Simulation summary

With PET-OMat-S (machine-learned potential), we obtain for Ti2HfC [P63/mmc] a volume of 15.4 Å³ per atom.
With MACE-MPA-0+D3(BJ) (machine-learned potential), we obtain for Cl<sub>2</sub>OZn<sub>2</sub> [Fddd] (under uniaxial strain of +1% in the [001] direction) a volume of 17.1 Å³ per atom.
With AM05, we obtain for 3R beta-CCuNS a volume of 16.8 Å³ per atom. Experimentally, CCuNS (Pbca) has a volume of 16.53 Å³/atom (diffraction).
With PBEsol, we obtain for ordered Hf<sub>0.25</sub>Zr<sub>0.25</sub>Ti<sub>0.5</sub>NbGe [Amm2] (at 4 GPa) a volume of 16.9 Å³ per atom.
Calculations on AlLiO<sub>2</sub> [P6<sub>3</sub>/mmc] with HSE06 yield a volume of 9.7 Å³ per atom. Measurements on AlLiO2 (P41212) find a volume of 10.43 Å³/atom (345 K, diffraction).
With PBEsol, we obtain for ordered CdSn<sub>0.5</sub>Ge<sub>0.5</sub>Sb<sub>2</sub> [Ama2] a volume of 32.6 Å³ per atom.
Calculations on GaAlN2 [Pmm2] with PET-OMAD-S (machine-learned potential) yield a volume of 10.9 Å³ per atom.
Calculations on CFe<sub>7</sub>InN [F-43m] with MACE-MPA-0 (machine-learned potential) yield a volume of 11.2 Å³ per atom.
Calculations on alpha-cristobalite GeO2 [P41212] (+1% uniaxial strain along [100]) with r²SCAN yield a volume of 14.8 Å³ per atom. Experimentally, unstrained GeO2 (P42/mnm) has a volume of 9.26 Å³/atom (diffraction).
Calculations on Co<sub>3</sub>Mn<sub>2</sub>Sn [Cmmm] with r²SCAN yield a volume of 12.7 Å³ per atom.
With rev-vdW-DF2, we obtain for Cl<sub>2</sub>HK [P2<sub>1</sub>/m] a volume of 25.3 Å³ per atom.
With PET-OMat-S (machine-learned potential), we obtain for NiSnPd3Al [P-6m2] a volume of 15.4 Å³ per atom.
Calculations on O<sub>4</sub>Os [I-42m] with PET-OMat-S+D3(BJ) (machine-learned potential) yield a volume of 16.5 Å³ per atom. As measured, O4Os (C2) has a volume of 16.43 Å³/atom (diffraction).
With PET-OMat-S (machine-learned potential), we obtain for AlBiS [Cmc2<sub>1</sub>] a volume of 28.1 Å³ per atom.
Calculations on FePtB2 [Amm2] with PBEsol yield a volume of 9.2 Å³ per atom.
Calculations on AgClNa<sub>2</sub> [Cmcm] with LDA (remark: doubtful: it relaxed to a cell whose proportions differ from the given one's by over 8%) yield a volume of 22.1 Å³ per atom.
With PBEsol, we obtain for Co<sub>5</sub>NiPd<sub>4</sub> [P3m1] a volume of 12.3 Å³ per atom.
Calculations on Mg4RhPd2Ag [R-3m] (+1% biaxial strain in the (0001) plane) with PBEsol yield a volume of 16.0 Å³ per atom.
With PBEsol, we obtain for ordered MgSb<sub>0.5</sub>P<sub>1.5</sub> [Cmc2<sub>1</sub>] a volume of 24.8 Å³ per atom.
With PBEsol, we obtain for ordered Hf<sub>2</sub>Fe<sub>2</sub>CuRhAl<sub>0.5</sub>In<sub>1.5</sub> [Fmm2] (-1% (001) biaxial strain) a volume of 15.0 Å³ per atom.
With r2SCAN+rVV10, we obtain for O<sub>8</sub>PbSe<sub>2</sub>Tl<sub>2</sub> [R-3m] a volume of 16.0 Å³ per atom.
With r²SCAN, we obtain for AlEu<sub>2</sub>Zn<sub>7</sub> [P-4m2] (under uniaxial strain of +1% in the [110] direction) a volume of 19.2 Å³ per atom.
Calculations on Rh4Fe [R-3m] (at 12 GPa) with PBEsol yield a volume of 12.6 Å³ per atom.
With PBEsol, we obtain for As<sub>2</sub>O<sub>6</sub>Pb [P-31m] a volume of 12.8 Å³ per atom.
With SevenNet-0 (machine-learned potential), we obtain for Pd<sub>11</sub>Zr<sub>9</sub> [I4/m] (at 4 GPa) a volume of 18.2 Å³ per atom.
Calculations on Hf3SSeTe4 [P3m1] (at 2 GPa) with rev-vdW-DF2 yield a volume of 26.2 Å³ per atom.
With rev-vdW-DF2, we obtain for Se<sub>2</sub>Sn<sub>3</sub>Te [P-3m1] a volume of 28.9 Å³ per atom.
With PBEsol, we obtain for CrPbRh<sub>2</sub> [I4/mmm] a volume of 15.4 Å³ per atom.
Calculations on HfVSi4C6 [Cm] with MACE-MPA-0 (machine-learned potential) yield a volume of 11.6 Å³ per atom.
Calculations on GeSSe [P6<sub>3</sub>mc] with LDA yield a volume of 20.0 Å³ per atom.
Calculations on C<sub>4</sub>Cr<sub>4</sub>Mo<sub>2</sub>NbZr [I4mm] (at 7.5 GPa) with r²SCAN yield a volume of 11.2 Å³ per atom.
With PBEsol, we obtain for monoclinic O<sub>2</sub>Zr a volume of 11.6 Å³ per atom. Experiment gives it a volume of 11.72 Å³/atom (diffraction).